Simulation summary

When CdScS2 (R-3m) (on the lattice of MgScS2) is calculated with DFT-PBEsol, the lowest optical phonon at the zone centre (negative if imaginary) is 127.7 cm⁻¹.
Experiment gives unstrained Au (Fm-3m) a volume of 16.88 Å³/atom (293 K, diffraction). When Au (Fm-3m) (-3% uniaxial strain along [001]) is calculated with HISS, the volume is 17.5 Å³ per atom.
When Mo₅Ta₄ (P-3m1) is calculated with rSCAN, the density of states within about 0.2 eV of the Fermi level is 0.548 states/eV per atom.
When GeSi₃C₆ (Cm) is calculated with hybrid DFT (HSE06), the density of states within about 0.2 eV of the Fermi level is 0.107 states/eV per atom.